## Rh₃Zn₂Sb [P-3m1]
DFT (r2SCAN) results
average volume per atom: 15 A^3/atom

## Ca2V2O7 [P-1]
hybrid DFT (HSE06) results
ε(0): 14

## CsCuO₂ [Cmcm]
DFT (r2SCAN) results
average volume per atom: 22 A^3/atom
experiment: volume 21.59 Å³/atom (diffraction)

## Y₂AlSi₂ [Immm]
DFT (PBEsol) results
average volume per atom: 20 A^3/atom
experiment: volume 20.17 Å³/atom (diffraction)

## Sc3SiS2 [Immm]
DFT (r2SCAN) results
total magnetic moment per atom: 0.0 μ_B/atom

## NaNdW₂O₈ [I-4]
DFT (r2SCAN) results
average volume per atom: 13 A^3/atom

## Ni₈Si [I4/mmm]
DFT (r2SCAN) results
average volume per atom: 10 A^3/atom

## La₂RhSi [Amm2]
DFT (r2SCAN) results
D_calc: 6.76 g cm⁻³
energy relative to competing phases: 49 meV/atom
cohesive energy of the solid: 5.29 eV per atom
D(EF): 1.00 per eV per atom